DFT (PBEsol) predicts that orthorhombic WTiSiGe [No. 25] has an E$_{form}$ of -0.3 eV/atom. DFT (PBEsol) gives rhombohedral ordered Hf$_{0.5}$Zr$_{0.5}$O$_{2}$ [No. 166] (at 6 GPa) a mean atomic volume of 10 Å^3/atom. DFT (PBEsol) predicts that Ba2ZrTiO6 [Fm-3m] (+1.6% biaxial strain in the (110) plane) has a mean atomic volume of 14 Å^3/atom. DFT-LDA gives hexagonal TiF [No. 194] (at 10 GPa) (remark: doubtful) a H − H(P42/mmc) of 71.43 meV/atom. GW (G₀W₀@PBE) gives trigonal GeSi$_{2}$ [No. 164] a calculated bandgap energy of 0.9 eV. r²SCAN+rVV10 gives trigonal ScGeBi$_{3}$Te$_{7}$ [No. 156] an E$_{form}$ of -0.5 eV/atom. RPBE gives monoclinic ordered HfSe$_{1.25}$Te$_{0.75}$ [No. 8] (Cm order with 50% unlike pairs) (remark: doubtful: it includes the strain energy of another functional's geometry) an E$_{form}$ of -1.1 eV/atom. r2SCAN meta-GGA predicts that tetragonal Th$_{2}$BiN$_{2}$ [No. 139] (at 4 GPa) has a calculated bandgap energy of 0.0 eV. PBE+U predicts that Rb4K2Fe2O5 [C2/m] has a mean atomic volume of 23 Å^3/atom. rVV10 predicts that orthorhombic GaScBN$_{3}$ [No. 38] has a ρ of 3.965 g/cc, an average nearest-neighbour interatomic distance of 1.703 Å, a lattice constant a of 5.552 Å, a cell parameter along the b axis of 2.951 Å, a c of 17.13 Å and a mean distance between the scandium site and the 3 closest atoms of 2.033 Å. PET-OMat-S (machine-learned potential) gives CuAu-ordered GaAs$_{0.5}$Sb$_{0.5}$ (on the lattice of Al2AsSb) a bulk elastic modulus of 52 GPa. In the lab, BN (F-43m) shows a highest zone-centre phonon of 1055 cm⁻¹ (zinc blende, UV Raman). DFT (PBEsol) gives BN [F-43m] (remark: without LO-TO splitting) an ω$_{max}$(Γ) of 1047 cm-1. MACE-MPA-0 (machine-learned potential) gives rhombohedral Ag$_{2}$AlBZrO$_{6}$ [No. 160] a lowest ω$_{opt}$(Γ) (< 0 if imaginary) of -197.2 cm-1. SevenNet-l3i5 (machine-learned potential) gives tetragonal CoNi$_{3}$Sn$_{8}$ [No. 123] an arithmetic mean of the Voigt and Reuss shear moduli of 19.95 GPa, a VRH-averaged elastic modulus E of 55.19 GPa, an elastic stiffness coefficient c$_{11}$ of 104.8 GPa, an elastic stiffness coefficient c$_{12}$ of 75.19 GPa, an elastic stiffness coefficient c$_{13}$ of 56.56 GPa and an elastic stiffness coefficient c$_{33}$ of 122.2 GPa. DFT (PBE) gives IrPtSi2 [Pmn21] (+3% shear strain between [010] and [100]) a calculated bandgap energy of 0.0 eV. PW91 predicts that a sheet of MoTe$_{2}$ has a valence band maximum below the vacuum level of 4.9 eV. PET-MAD-S 1.6+D3(BJ) (machine-learned potential) gives hexagonal MoSSe [No. 187] (-0.8% biaxial strain in the (0001) plane) a mean atomic volume of 19 Å^3/atom. DFT (PBEsol) gives monoclinic Na$_{3}$LiNb$_{4}$O$_{12}$ [No. 5] a CBM effective mass of 3.36 m_0. DFT (PBEsol) gives tetragonal Pb$_{3}$Ti$_{2}$O$_{7}$ [No. 139] a calculated direct band gap of 1.799 eV. r2SCAN meta-GGA gives monoclinic Ta$_{5}$NbN$_{3}$ [No. 8] (+2% biaxial strain in the (001) plane, other dimensions held) a N(E) within ~0.2 eV of E$_{F}$ of 0.329 states/eV per atom and an avg. in-plane stress (+ = tension) of 12.38 GPa. PBE+U predicts that orthorhombic Mg$_{4}$Fe$_{6}$O$_{13}$ [No. 42] has a magnetic moment of 0.0 μB/atom. r2SCAN meta-GGA gives orthorhombic ordered SnS$_{1.5}$Se$_{0.5}$ [No. 44] (-0.75% biaxial strain in the (001) plane) an E$_{strain}$ of 0.713 meV/atom and an avg. in-plane stress (+ = tension) of -0.575 GPa. DFT (PBE) gives tetragonal TiWO$_{5}$ [No. 107] a calculated bandgap energy of 0.7 eV. r2SCAN meta-GGA gives tetragonal Ba$_{2}$RuTaO$_{6}$ [No. 123] a magnetic moment of 0.1 μB/atom.